Q: What does GGA-PBEsol give for WC-type NTa?
A: The mean atomic volume is 10.6 Å³/atom.
Experimentally, it has a volume of 10.78 Å³/atom (diffraction).

Task: estimate the r²SCAN result for In substituting for Zn in Ag6ZnSi (Pmm2) (1 in 4).
Answer: ΔE_sub 0.04 eV

Q: What does GGA-PBE give for a Si2TaTi(11-20) slab (R-3m) (7.2 Å film)?
A: The WF is 4.52 eV.

Q: What does revPBE give for C4Si3W (P-43m)?
A: The DOS within ~0.4 eV of EF is 0.522 states/eV per atom and the mixing energy relative to SiC and WC in the F-43m structure is 327.0 meV atom⁻¹.

Task: estimate the GGA-PBE result for a gallium substitutional on aluminum in ordered Sc0.6Al0.4N (R-3m) (1 in 8).
Answer: calculated largest energy gap near the Fermi level 0.514 eV and calculated HOMO-LUMO gap 0.514 eV

Task: estimate the r²SCAN result for Si substituting for Ge (next to 5 Ge, 3 Nb and 2 Ta) in Ta2NbGe6 (C222) (4.17% Si).
Answer: DOS within ~0.4 eV of EF 0.315 states/eV per atom

Q: What does GGA-PBE give for a L12 Fe3Pt(111) slab (Pm-3m) (6.5 Å film)?
A: The γ_surf is 1.90 J/m^2.

Task: estimate the GGA-PBEsol result for an AsIn4NP2(11-20) slab (R3m) (10.1 Å film).
Answer: average nearest-neighbor distance ⟨dNN⟩ 2.388 Å, extent of the slab's atomic coordinates along the surface normal 9.268 Å and shortest interatomic distance d_min 2.066 Å